HSE predicts that cubic CrAl12 (space group Im-3, No. 204) has a density of states within about 0.4 eV of the Fermi level of 0.300 states/eV per atom.
GGA-PBEsol gives Mn3Fe9CoNi2 (space group Cm) (remark: doubtful) a density of 9.180 g/cm³, a mean distance to the nearest neighbour of 2.399 Å, a lattice constant a of 4.200 Å, a lattice constant b of 7.274 Å, a lattice constant c of 10.09 Å and a β of the conventional cell of 97.98 °.
vdW-DF3-opt2 predicts that arsenic at the sulfur position (6-fold site) in monoclinic AgBi2S3F (space group P21/m, No. 11) (1 in 12) has a substitution energy of 1.5 eV.
GGA-PBEsol predicts that orthorhombic W2MoVO8 (space group Cmmm, No. 65) (remark: doubtful) has a formation energy of -2.1 eV/atom.
GGA-PBEsol predicts that Mg2STe (space group P3m1) has a shear modulus (Hill average) of 13.75 GPa, a Young's modulus (Hill average) of 37.35 GPa, an elastic constant C11 of 64.92 GPa, an elastic constant C12 of 36.11 GPa, an elastic constant C13 of 31.74 GPa and an elastic constant C33 of 64.66 GPa.
DD-RSH-CAM predicts that tetragonal BeCd4Se5 (space group I-4, No. 82) has a calculated widest gap near the Fermi level of 2.319 eV and a calculated gap between filled and empty levels of 2.319 eV.
HISS gives U2TlSe6 (space group Immm) a net magnetic moment of 0.4 μB/atom.
HISS+SOC predicts that tin at the germanium position (4-fold site) in monoclinic Ge2TeS2 (space group Cc, No. 9) (1 in 12) has a calculated widest gap near the Fermi level of 2.414 eV and a calculated gap between filled and empty levels of 2.414 eV.
MS-PBEl predicts that a neutral missing silver atom in tetragonal Ca2AgAl7 (space group P4mm, No. 99) (40-atom cell, from the pure elements) (remark: doubtful: it includes the strain energy of another functional's geometry) has a formation energy of 1.5 eV.
r2SCAN+rVV10 gives nickel at the nitrogen position in orthorhombic CN (space group Pnnm, No. 58) (1 in 24) a net spin moment of the cell of 1 μB and a largest spin moment on one atom of 0.279 μB.
HSE predicts that Pd substituting for Ni (site 1 of 4) in Fe4CoNi11 (space group P4/mmm) (9.09% Pd) has a density of states within about 0.4 eV of the Fermi level of 0.235 states/eV per atom, a spin polarisation near the Fermi level of -25.26 %, a net spin moment of the cell of 23.48 μB and a largest spin moment on one atom of 3.577 μB.
HSE gives nickel at the palladium position in tetragonal Rh2PdAl3 (space group P4/mmm, No. 123) (1 in 4) (remark: doubtful: it includes the strain energy of another functional's geometry) a substitution energy of 0.8 eV.
r²SCAN gives iron at the vanadium position in Cr3Si-type V3Au (1 in 24) (remark: doubtful) a density of states within about 0.4 eV of the Fermi level of 1.037 states/eV per atom, a spin polarisation near the Fermi level of 8.05 %, a net spin moment of the cell of 12.87 μB and a largest spin moment on one atom of 2.811 μB.
r²SCAN predicts that a neutral tellurium antisite on the zinc site (next to 2 Se and 2 Te) in orthorhombic ordered ZnS0.25Se0.25Te0.5 (space group Pmm2, No. 25) (32-atom cell) has a calculated widest gap near the Fermi level of 0.292 eV and a calculated gap between filled and empty levels of 0.292 eV.
HSE predicts that a (001)-oriented surface of tetragonal Sc5Bi4Se (space group I4/mmm, No. 139) (14.6 Å film) has a calculated band gap of 0.0 eV.
r²SCAN predicts that a (010)-oriented surface of monoclinic Hf2N2O (space group P21/m, No. 11) (5.1 Å film) has an ionization energy of 4.1 eV.
DFT-LDA predicts that triclinic Zn3CdHg2S6 (space group P1, No. 1) (remark: doubtful: it includes the strain energy of another functional's geometry) has a formation energy of -0.6 eV/atom.
r²SCAN gives a neutral In vacancy (next to 3 N) in In5N2PAs2 (space group Imm2) (30-atom cell, from the pure elements) a formation energy of 4.5 eV.
PET-OMat-S (machine-learned potential) gives a (100)-oriented surface of orthorhombic CaVO3 (space group Pnma, No. 62) (8.0 Å film) a surface energy of 0.9 J/m2.
GGA-PBEsol predicts that a neutral germanium antisite on the silicon site in tetragonal ordered LaNiGe0.5Si0.5 (space group P4mm, No. 99) (24-atom cell, from the pure elements) has a formation energy of 0.1 eV.
HSE gives rhombohedral AgCl (space group R3m, No. 160) a calculated smallest direct gap of 2.643 eV. When AgCl (Fm-3m) is measured, the smallest direct gap is 5.1 eV (roughly, at an unstated temperature, from the absorption edge).
TASK predicts that orthorhombic ordered Ga0.2Al0.8P0.2Sb0.8 (space group Imm2, No. 44) has a mean electron effective mass of 0.24 m_e.
HSE gives monoclinic Ba2GeO4 (space group P21/m, No. 11) a density of 5.362 g/cm³, a mean distance to the nearest neighbour of 2.016 Å, a lattice constant a of 5.930 Å, a lattice constant b of 6.095 Å, a lattice constant c of 7.483 Å and a β of the conventional cell of 109.6 °. Measurements on Ba2GeO4 (orthorhombic, Pnma) find a density of 5.71 g/cm³.
GGA-PBEsol predicts that rhombohedral ordered Ga0.6Al0.4P0.8Sb0.2 (space group R3m, No. 160) has a formation energy of -0.4 eV/atom.
HSE12s gives a (101)-oriented surface of tetragonal MgSc5Pt4 (space group P4/mmm, No. 123) (9.8 Å film) a work function of 3.8 eV.
GGA-PBEsol predicts that tetragonal BaMn2As2O (space group P4/mmm, No. 123) has a density of states within about 0.4 eV of the Fermi level of 0.608 states/eV per atom and a largest spin moment on one atom of 3.040 μB.
PET-OMat-S+D3(BJ) (machine-learned potential) predicts that monoclinic BiSb3S2Te4 (space group Pm, No. 6) has a bulk modulus of 33 GPa.
HSE predicts that a (100)-oriented surface of tetragonal Fr2AgAuCl6 (space group I4/mmm, No. 139) (10.9 Å film) has an electron affinity of 4.7 eV.
SevenNet-l3i5+D3(BJ) (machine-learned potential) gives barium at the lanthanum position in rhombohedral RbK2LaBr6 (space group R3, No. 146) (1 in 4) a substitution energy of 0.9 eV.
HSE gives a (010) film of YPd6Zn5 (about 12 Å thick ({110} on the underlying tetragonal axes)) a calculated band gap of 0.0 eV.
N12 predicts that a (001)-oriented surface of orthorhombic Nb8Fe (space group Fmmm, No. 69) (13.6 Å film) has a density of states within about 0.2 eV of the Fermi level of 1.127 states/eV per atom.
GGA-PBEsol predicts that a (110)-oriented surface of tetragonal SrAg2Al2 (space group P4/nmm, No. 129) (4.4 Å film) has a work function of 3.4 eV.